NiMn2O4 (Imma)
functional: PBE+U
atomic volume: 11.1 A^3/atom
expt.: NiMn2O4 (Fd-3m): volume 10.77 Å³/atom (diffraction)

BaSrHf2O6 (Cmcm)
functional: DFT (r2SCAN)
atomic volume: 14.2 A^3/atom

CuBS2 (C222)
functional: r²SCANh
magnetic moment per atom: 0.00 μB per atom

CrF4 (I41)
functional: r²SCAN+U
magnetic moment per atom: 0.40 μB per atom

Pb2GeSiO6 (Pmn21)
functional: DFT (r2SCAN)
atomic volume: 15.8 A^3/atom

PtAuSe3 (P2/m)
functional: r²SCAN+rVV10
E_form: -0.26 eV/atom

KAlSiS4 (I222)
functional: DFT (r2SCAN)
theoretical density: 2.02 g/cc
decomposition energy ΔE_d (compound minus competing phases): -46 meV atom⁻¹
cohesive energy per atom: 4.23 eV/atom

RbKBi2O4 (C2)
functional: r²SCAN with spin-orbit coupling
overall weight of one spin axis in the CB-edge spin texture with the r2SCAN meta-GGA: 84 %
valley splitting at the valence band maximum (r2SCAN): 0.000 meV